{"formula": "lead(IV) sulfide", "sg": "No. 140", "xc": "HSE06 with spin-orbit coupling", "computed band gap [eV]": 0.25}
{"formula": "La₂BC", "sg": "No. 11", "xc": "DFT-r2SCAN", "remark": "the magnetic order is undecided", "net magnetic moment [μB per atom]": 0.06}
{"formula": "CsAlTh₂Ti₂O₁₀", "sg": "No. 14", "xc": "DFT-r2SCAN", "net magnetic moment [μB per atom]": 0.00}
{"formula": "X2 phase YSO", "xc": "DFT-HSE06", "formation energy [eV per atom]": -3.52, "lab value": "formation enthalpy = -2868 kJ/mol (high-temperature drop solution calorimetry)"}